First-principles data

crystal & symmetry & expt. & method & volume [Å³ per atom] \\
\hline
AlSb & F-43m & volume = 28.86 Å³/atom (diffraction) & SevenNet-0 (machine-learned potential) & 30.2 \\
Nb$_{2}$PdSi$_{4}$Ta & Pm & - & PET-OMat-S (machine-learned potential) & 15.6 \\
zinc-blende tin carbide & - & - & DFT-PBEsol & 15.9 \\
NaBiSn2O6 & P4/mmm & - & DFT-PBEsol & 13.1 \\